First-principles data

| Crystal | Symmetry | System | Functional | Atomic volume [Å3/atom] | experiment |
|---|---|---|---|---|---|
| TiNbBi | P4/nmm | - | GGA-PBEsol | 19.2 | - |
| HfTe2 | P63mc, No. 186 | - | r²SCAN | 32.9 | - |
| inverse Heusler CoFe2Ge | - | - | r²SCAN | 11.5 | - |
| ordered SrMg0.5Zn0.5PF | P21/m, No. 11 | periodic 2/2 multilayer | PET-MAD-S 1.6+D3(BJ) (machine-learned potential) | 18.6 | - |
| RbCuC2 | P42/mmc | - | GGA-PBEsol | 24.6 | volume = 25.13 Å³/atom (diffraction) |
| Cu2YLiP2 | P-3m1, No. 164 | - | AM05 | 14.5 | - |
| MoN2 | P-6m2 | - | GGA-PBEsol | 9.3 | - |
| chalcopyrite InAgS2 | I-42d, No. 122 | - | r²SCAN | 24.6 | volume = 24.16 Å³/atom (diffraction) |
| RuFeSr2O6 | Fm-3m, No. 225 | - | r²SCAN | 12.1 | - |
| SrLaRh | Cmcm | - | HSE | 33.0 | - |
| 2H-CrS2 | P63/mmc | - | r²SCAN+D3(BJ) | 16.2 | - |
| Ga2S2Te | I41md, No. 109 | - | GGA-PBEsol | 25.1 | - |
| SnAuU | P63/mmc, No. 194 | - | MACE-MPA-0 (machine-learned potential) | 22.1 | - |
| ordered Mg0.5Zn0.5S | P3m1, No. 156 | periodic 2/2 multilayer | BLYP+U | 22.6 | - |
| ordered Hf0.5Ti0.5S2 | P-3m1, No. 164 | periodic 3/3 multilayer | rVV10 | 21.2 | - |
| Ag2AsPSe2 | P21/m, No. 11 | periodic 1/1 multilayer | GGA-PBEsol | 23.4 | - |